Within r²SCAN+rVV10, 4H-SiC(000-1), with one H on each top C atom, after adsorbing 2.0 HF per nm² (0.98 nm² cell) (remark: a rebuilt layer, which a real surface needn't reach; on the hexagonally stacked one of this polytype's two terraces) is found to have a mean net atomic charge (Bader) before modification, surface Si that gains 1 added F neighbours of 2.91 e, a post-modification mean Bader charge of surface Si bound to 1 added F of 3.01 e, an average initial length of the Si–C back bonds left unbroken by the modification, for surface Si atoms that bond to 1 added F of 1.873 angstrom and an avg. Si-C back bond length, modified surface, intact bonds, surface Si with 1 added F of 1.882 angstrom. Within DFT-r2SCAN, an In atom (bonded to 5 O; 2.72 Å from the defect) at an O vacancy with one H 2.8 Å away (charge -1; as H on metal; the missing O was bonded to 2 In and 2 Ga; the metals nearest to the vacant site are In at 1.8 Å, Ga at 1.9 Å, In at 2.2 Å, Ga at 2.5 Å and Ga at 3.6 Å) in a-InGaO (In:Ga = 2:1) (remark: such values missed their lab check, which had only other elements; a learned potential made the glass; metals trap two of the electrons, and in HSE06 such forms are almost never as stable as charge +1; includes a lasting rearrangement of the glass) is found to have a ¹¹⁵In NMR quadrupolar coupling parameter C_Q of 287 MHz and a η (EFG) of 0.86. perovskite SrTiO3 with 1 Pb for Sr in 8 formula units (stress-free, space group R3, pseudocubic axes a ≤ b ≤ c) was studied in r²SCAN+rVV10 (remark: this method missed its lab check; the cell is polar, so this may be a frozen ferroelectric's response; omits the quantum motion that keeps real SrTiO3 non-polar), where its soft phonon frequency for polarization along a equals 51 1/cm, its soft phonon frequency for polarization along b equals 51 1/cm, its soft-mode frequency ω_s in the c direction equals 51 1/cm, its relative contribution of the soft mode to the lattice dielectric constant along a equals 0.34, its Δε_soft/ε_ion along b equals 0.34 and its fractional soft-mode contribution to ε_ion along c equals 0.34. the elementary step Ir(C2H5)(CO)3* + * → Ir(CO)3* + C2H5* on Ir(111) was studied in harmonic transition-state theory on r²SCAN+rVV10//rev-vdW-DF2 (remark: the same calculation in rev-vdW-DF2 missed its lab check on barriers), where its log₁₀(k_−1/s⁻¹), reverse step, per site with θ = 1 for each reacting adsorbate, T = 300 °C equals 2.6. Within PBEsol ΔSCF on r²SCAN+rVV10 geometries, a surface Hf atom (bonded to 5 O and N, and to F of the adsorbate; 1.2 Å below the adsorbate-free surface's top heavy atom) beside reacted HF (split into F (on Hf) and H (on N)) on HfO2(001) (monoclinic, aminated, 3.8 bridging NH2 + 3.8 bridging OH per nm²) (0.95 nm⁻² coverage) (remark: its lab check passed, but had no case like this; the surface is metastable, as it has a lower form; its calibration, in a metal, may not carry over; other products may be lower; less sure for a transition metal in a compound) is found to have a Hf 4f7/2 binding energy (referenced to the vacuum level of the adsorbate-free surface, calibrated to one measured line) of 20.49 eV. Within r²SCAN+rVV10, a shorted Zn0.67Mg0.33O thin-film capacitor (wurtzite structure, (0001) orientation) with ZrB2(0001) electrodes terminated by zirconium (8 cation planes thick, ordered alloy with zigzag chains of the rarer cation, AlB2-type ZrB2 strained to fit the film, single domain, planes counted from the interface that the polarization points away from) (remark: not checked against measurements; an interface reacted) is found to have a layer-projected DOS at the Fermi energy, cation layer 7 of 0.0075 per eV per cation and a layer-projected DOS at the Fermi energy, cation layer 8 of 0.017 per eV per cation. Within r²SCAN+rVV10, an O atom (in C2H3O2; bonded to C; accepting 2 H bonds from O) of reacted acetic acid (split into C2H3O2 (on Zr) and H (on O)) on hydroxylated (001) surface of monoclinic ZrO2 with 7.5 bridging OH groups per nm² (0.93 nm⁻² coverage) (remark: other products may be lower) is found to have a bond distance R(O–C) of 1.25 angstrom, a minimum H-to-acceptor distance in H-bonds accepted from oxygen donors of 1.59 angstrom and a Δz above the uppermost heavy atom of the adsorbate-free surface of 2.0 angstrom. Within RPBE, Nb-vacancy-assisted migration of Nb-site Pd in bcc columbium (path: the lowest for long-range travel) (remark: an unconfirmed saddle; the same calculation in PBEsol missed its lab check) is found to have a pressure derivative of the migration barrier, dE_m/dP of 1.3 Å^3, a biaxial strain sensitivity of the activation energy for migration, (110) plane, tension positive, signed minimum over orientations of -71 meV/%, a rate of change of the diffusion barrier with equibiaxial tensile strain in the (110) plane, highest value over orientations of 57 meV/% and a slope of the hopping barrier versus tensile strain for uniaxial loading along [100] of -4 meV/%. a short-circuited Mo(110)/Hf0.5Zr0.5O2(001)/Mo(110) capacitor with a polar Pca2_1 film (film of 8 cation layers, cation-ordered alloy, lattice-matched bcc Mo, sharp interfaces and one domain, cubic fluorite as the P = 0 reference, first metal plane of the top electrode made of W, P down, away from the top interface) was studied in r²SCAN+rVV10 (remark: the same calculation in HSE06 missed its lab check), where its Schottky barrier for electrons Φ_Bn (P away from the contact) equals 1.52 eV, its Φ_n (P pointing toward the interface) equals 1.59 eV, its hole injection barrier at the electrode from which the polarization points away equals 3.09 eV and its hole SBH at the interface on the head side of the polarization vector equals 3.01 eV. Within rev-vdW-DF2, the reaction Ni(CH2CHCH2)(Cp)* → Ni(CH2CHCH2)* + (Cp)* on Ni/Si-terminated NiSi(111) precovered with 2.6 Si per nm² (1.16 nm² cell) (remark: DFT didn't follow the whole path) is found to have a ZPVE correction to the forward barrier height of -0.02 eV. Within r²SCAN-D4/SMD//B3LYP-D4, the aqueous cleavage of the Si-O bond of Si(CH3)2-O in the ring Si(CH3)2O(SiH2O)3 (a cluster model of a low-k organosilicate) by water (+3 explicit H2O, pure H2O, direct, no adduct) (remark: this method missed its lab check) is found to have a largest free energy barrier at 25 °C measured from the reactants or any preceding minimum of 118.0 kJ mol⁻¹ and a log10 of the Eyring rate constant per bond (s⁻¹) in pure water at 25 °C of -7.9. Within DD-r²SCAN, Ru incorporated on the Cd sublattice (RuCd) in sphalerite-type cadmium(II) telluride (total spin moment of 1 μB in the +1 charge state and 2 μB in the 0 charge state, with a metastable structure in the 0 charge state) (remark: a lower electronic state was found) is found to have a (+/0) defect level above the top of the valence band of 0.67 eV and a donor ionization energy (+/0) of 1.13 eV. Within rev-vdW-DF2, an ordered monolayer of the amine C6H7N (R-NH2 → RNH2*, R = phenyl) on clean Ru(10-10) (remark: this kind of calculation missed its lab check; at one density or more, a ring has leant over, and binds through its carbons) is found to have a most favorable packing density by energy per molecule (3.49 or 4.36) of 3.49 molecules/nm². Within PBE0-D3(BJ)/SMD//B3LYP-D4, the aqueous cleavage of the Si-H bond of Si(OH)-H on an edge of a ten-atom cage cut from silicon and capped with H, as on a (100) face (a cluster model of silicon) by HF2⁻ with NH4⁺ (3 further explicit waters, etchant at 1 mol/L, its parts already together, direct path with no adduct) (remark: this method missed its lab check; the change with temperature is unreliable) is found to have a log10 of the per-bond transition state theory rate in s⁻¹ at 80 °C with 1 M preformed etchant complex of -1.7. amorphous SiBCN with 8% H and one added Sn atom (in charge state 0, mean value across supercells) was studied in DFT-r2SCAN (remark: not checked against measurements; the glass is a bond-switching model; the guest binds to a flaw of the glass in some cells; the glass settles at the lowest site, which raises the barrier; a lower path may be missing), where its energy barrier to migrate 10 Å from the most stable site equals 1.86 eV. Within r²SCAN on r²SCAN+rVV10 geometries, a C atom (bonded to H, O and 2 C; one of 4 alike) of intact adsorbed Hf(OiPr)4 on clean Mo(110) (0.65 nm⁻² coverage) is found to have a Q_Bader of C (ground state) of 0.48 e, a Bader atomic charge q(C) in the core-hole final state, hole charge counted of -0.56 e, an increase in the adsorbate's Bader electron population with the core hole (an overestimate of the charge transfer) of 0.55 and a spread of initial-state C 1s binding-energy shifts over like sites (maximum minus minimum) of 0.34 eV. An O atom (neighbours Ga at 1.89 Å (which has 4 O), Zn at 1.92 Å (3 O), Zn at 2.06 Å (4 O), Zn at 2.29 Å (4 O); 2.72 Å from the defect) at an O vacancy (charge +2; the missing O was bonded to 1 Ga and 3 Zn; nearest metals Zn at 2.0 Å, Zn at 2.4 Å, Zn at 2.6 Å, Ga at 2.6 Å and Zn at 3.0 Å) in a-GaZnO (Ga:Zn = 1:5) was studied in r²SCAN with half a core hole (remark: such values missed their lab check; a learned potential made the glass), where its O K-edge onset energy relative to that of the same atom in the defect-free cell equals -0.45 eV and its change in oxygen K-edge X-ray absorption centroid energy from that of the same atom without the defect equals -0.25 eV. the elementary step Pt(CH2CHCH2)(CH2CHCH)* + * → Pt(CH2CHCH2)* + CH2CHCH* on Pt(111) was studied in optB88-vdW//rev-vdW-DF2 (remark: the same calculation in rev-vdW-DF2 missed its lab check), where its E_TS − E_IS, with the adsorbed reactant as initial state equals 0.34 eV. Within RPBE, Ti substituting for Si at the coincidence interface of C54 TiSi2(001) with N-terminated TiN(111) (1.38 nm² per antisite atom, 7:19 coincidence of surface unit cells, 4.2° in-plane rotation, strain in TiN of -3.1% and -3.6%, a-axis shortest and c-axis longest) (remark: the same calculation in r2SCAN missed its lab check; an idealized interface, with no sites tried inside the TiN; the fracture surfaces are metastable; the host has moments that may be an artifact; the conductor would break within itself first) is found to have a Rice–Wang change in the work of separation per antisite atom on the TiSi2 fracture surface (negative if embrittling) of 1.65 eV. Within r²SCAN+rVV10, an anatase TiO2 supercell of 16 formula units containing 3 substitutional Sc (Ti site) and 1 interstitial Sc (energetically preferred among sampled configurations, mechanically free, P1 structure, axes a ≤ b of the anatase parent cell) (remark: this method missed its lab check; the cell is polar, so this may be a frozen ferroelectric's response) is found to have a fractional soft-mode contribution to ε_ion along c of 0.13. Within rev-vdW-DF2, the band of the Rh-O stretch of O bonded to C and Rh (one mode per cell) at the reacting site after the step CoCp(CO)2 → Co(C5H5)(CO)* + CO* on bare Rh(111) (1.0 nm² cell) (remark: not checked against measurements; the product may have lower forms) is found to have an I_IR per cell (E ⊥ surface) of 0.2 km/mol. As measured, PtAl2 (Fm-3m) has a formation enthalpy of -252 kJ/mol (quoted from the de Boer and Pretorius compilations). PtAl2 (platinum dialuminide) [No. 225] was studied in PBEsol on r²SCAN geometries, where its ΔE_f equals -0.87 eV/atom. The bound I–vacancy pair, with the vacancy on the Al site, in Ni-Al compound Ni2Al3 [No. 164] (lowest-energy Al site, I coordinated by 5 Ni and 6 Al, vacancy formation energy included, I from HI releasing H2, Al referenced to the pure element) was studied in RPBE on rescaled r²SCAN geometries (remark: not checked against measurements), where its solution energy without ZPE correction equals 3.48 eV and its energy of dissolution (r2SCAN ZPVE included) equals 3.50 eV. Within r²SCAN on HSE06 geometries, interstitial Ag (Ag_i) in β-trisilicon tetranitride (charge -2, spin 1/2, about Cs symmetry, nucleus: Si with 4 N at 1.80 to 1.92 Å and 1 Si at 2.37 Å, with the most spin, mean of 2 alike) (remark: this charge is never the stable one; the isotropic part lacks core polarization) is found to have an isotropic hyperfine interaction with the ²⁹Si nucleus of -163 MHz and a silicon-29 dipolar hyperfine coupling constant (A∥ − A_iso)/2 of -23.7 MHz. An O vacancy holding one H (charge 0; as H on metal; the missing O was bonded to 1 Ga and 3 Zn; nearest metals Ga at 1.7 Å, Zn at 2.0 Å, Zn at 2.8 Å, Zn at 3.1 Å and Ga at 3.5 Å) in a-GaZnO (Ga:Zn = 1:2) was studied in HSE06 on r²SCAN geometries (remark: not checked against measurements; a learned potential made the glass; the structure isn't a minimum in HSE06; it may ionize in a larger cell; this form is never the stable one in HSE06), where its standard deviation of the full EPR spectrum due to In, Ga and H hyperfine splittings equals 4.2 mT, its standard deviation σ of the entire In, Ga and H hyperfine pattern in ESR after removing the nucleus with the largest contribution equals 3.2 mT and its fractional spin participation ratio in a supercell of approximately 160 atoms equals 0.033. Within r²SCAN+rVV10, the band of the scissor of CH2 bonded to C and Ru (one mode per cell) at the reacting site after the step Ru(dmbd)(CO)3 → Ru(dmbd)(CO)2* + CO (dmbd = 2,3-dimethylbutadiene) on hydroxylated alpha-Al2O3 (0001) carrying 15.3 × 10¹⁴ bridging OH/cm² (cell area 1.4 nm²) (remark: the product may have lower forms) is found to have a participation of the named motion in the band of 69 %. Within DFT-r2SCAN, a Ga dangling bond (backed by three N) with added H near the interface of Si3N4 on GaN(1-100) (0.6 Å into the GaN from interface 1) (remark: one site in one model; this method missed its lab check) is found to have a relaxed Ga-H bond length, charge 0 of 1.530 angstrom, a harmonic wavenumber of the Ga-H stretching vibration for charge state 0 of 2063 1/cm, a Ga-H stretching-mode wavenumber including anharmonicity, charge state 0 of 2002 1/cm, a harmonic vibrational frequency of the Ga-D stretch, charge 0 of 1470 1/cm and an anharmonic Ga-D stretching frequency, charge state 0 of 1439 1/cm. Within BEEF-vdW on rev-vdW-DF2 geometries, an ordered monolayer of the thiol C18H38S (R-SH → RS* + H*, R = octadecyl, H* on a surface anion) on bare tetragonal SrTiO3(001), TiO2-ended (molecular coverage 3.3 nm⁻², 1 per periodic cell) (remark: this kind of calculation missed its lab check; such changes were mostly too negative) is found to have a surface-dipole contribution to the work function change on coating (vacuum-level step, no band bending) of 0.23 eV. Within transition-state theory on r²SCAN+rVV10, the reaction Si-Si + NH3 → Si-NH2 + H-Si of one molecule with one Si-Si bond in x = 1.75 composition of a-SiOₓ modeled by Si40O70 (one bond selected for low TS energy, r = 2.37 Å, CN(attacked Si) = 3 O + 1 Si, CN(leaving Si) = 3 O + 1 Si, angles to the bond at the leaving atom 107°, 110° and 112°) (remark: not checked against measurements; the glass is a bond-switching model; may be several orders of magnitude too high; no tunnelling or back reaction) is found to have a log₁₀ of the elementary-step rate constant in s⁻¹ once the molecule has reached the bond, at 25 °C of -20.2 and a log10 per-bond rate (s⁻¹, equilibrated with 1 bar of gas, 25 °C) of -20.2. A C atom (bonded to 1 H at 1.09 Å and 3 Si at 1.85 to 1.88 Å; bonded to the added H; 2.2 Å into the 4H-SiC from the interface) at a Si vacancy with added 2 H (charge -1; spin moment 1 μB; 2.1 Å into the 4H-SiC from the interface) in a stack of 4H-SiC(11-20)/SiO2 interface structure was studied in PBEsol ΔSCF on HSE06 geometries (remark: atoms' shifts narrowly missed their lab check; one small model of the interface), where its contribution of initial-state effects to the carbon 1s XPS shift compared with the same atom without the defect equals -0.89 eV and its ΔE_B^final(C 1s), screening term only, vs. the same atom without the defect equals 0.25 eV. Within DFT-HSE06, a Ge atom (bonded to 2 Si at 2.40 to 2.41 Å and 2 Ge at 2.43 to 2.44 Å; 3.9 Å from the defect's centre; 4.9 Å into the Si0.5Ge0.5 from the interface) at a Si vacancy (charge -1; spin moment 1 μB; 2.1 Å into the Si0.5Ge0.5 from the interface) in a stack of pseudomorphic Si0.5Ge0.5/Si(001) (remark: one small model of the interface) is found to have a q_Ge (IAO, ground state) of -0.06 e. Within PBEsol on r²SCAN+rVV10 geometries, a free-standing (101) slab of tetragonal (P42/nmc) ZrO2 with 6 cation layers (indexed on a 3.6 × 3.6 × 5.2 Å cell, with 2 H2O taken up on each face, doped with 1 Al for Zr and 1 interstitial H per 45 Å² cell, dopants in the middle layers) (remark: not checked against measurements; the doped film is only metastable; sensitive to the arrangement of H) is found to have a vacuum-level step change abs(ΔE_vac(doped) − ΔE_vac(undoped)) of 0.11 eV.